Calculated properties

PBEsol run on Mn2Sn in I4/mmm finished: magnetic moment = 1.37 μ_B/atom [observed: Mn2Sn (P63/mmc): saturation moment per atom = 0.9 μB]
PBEsol run on SrNbSbO₆ in Cm finished: Voigt–Reuss–Hill shear modulus = 43.19 GPa, VRH Young's modulus = 111.3 GPa, Poisson's ratio from the Hill-averaged bulk and shear moduli = 0.288, longitudinal wave speed cL in a polycrystal = 5.399 km/s, aggregate shear-wave velocity VS = 2.945 km/s
r2SCAN run on Lu2PdAg in P4/mmm finished: density of states within about 0.2 eV of the Fermi energy = 0.611 states/eV per atom, Voigt–Reuss–Hill shear modulus = 35.83 GPa, VRH Young's modulus = 95.19 GPa, elastic stiffness constant C11 = 143.6 GPa, elastic stiffness constant C12 = 66.40 GPa, elastic stiffness constant C13 = 73.07 GPa
vdW-DF-cx run on Na₂AuBr in Fm3̄m (remark: without LO-TO splitting) finished: highest-frequency Γ mode without LO–TO splitting = 187 cm-1
PBEsol run on ScSnTe in P4/nmm finished: min. optical phonon freq. at Γ (imag. as negative) = 40.58 cm-1
Tersoff (force field) run on silicon carbide (SiC) in P4₂/mnm finished: ΔE (vs. P63mc phase) = 236.3 meV atom⁻¹
PET-OMat-S+D3(BJ) (machine-learned potential) run on chalcopyrite ZnSnP2 in I-42d, +1% biaxial strain in the (001) plane finished: average volume per atom = 22.6 Å^3/atom
PBEsol run on RbK₂ScCl₆ in R3̄, uniaxially strained by +0.5% along [112̄0] finished: total (electronic + ionic) dielectric constant = 6.1
LDA run on sulphur dioxide (SO₂) in P2₁2₁2₁, P = 8 GPa (remark: without LO-TO splitting) finished: highest-frequency Γ mode without LO–TO splitting = 1200 cm-1 [observed: SO2 (Aea2) at ambient pressure: highest zone-centre phonon = 1322 cm⁻¹ (infrared absorption)]
r2SCAN run on BeAu₂I₃Br in Cm (remark: doubtful: this method may have relaxed the cell to another structure than the given one) finished: electron effective mass m* = 0.38 m₀
PET-MAD-S 1.6+D3(BJ) (machine-learned potential) run on CuAu-ordered copper indium sulfide in P4̄m2, (001) plane strained biaxially by -0.5% finished: average volume per atom = 20.8 Å^3/atom [observed: unstrained CuInS2 (I-42d): volume = 21.04 Å³/atom (diffraction)]
r2SCAN run on NbIrSi in F4̄3m finished: heat of formation = -0.84 eV atom⁻¹
r2SCAN+SOC run on In4PSb3 in R3m finished: heat of formation = -0.24 eV atom⁻¹
LDA run on ordered AlAs₀.₂₅P₀.₇₅ in Pmm2 finished: average volume per atom = 20.6 Å^3/atom
HSE06 run on Sr2MgBN3 in P4/mmm finished: calculated band-gap energy = 1.37 eV
HSE06 run on Fe₆Ni₃Si₂Ge in Imm2 finished: magnetic moment = 1.50 μ_B/atom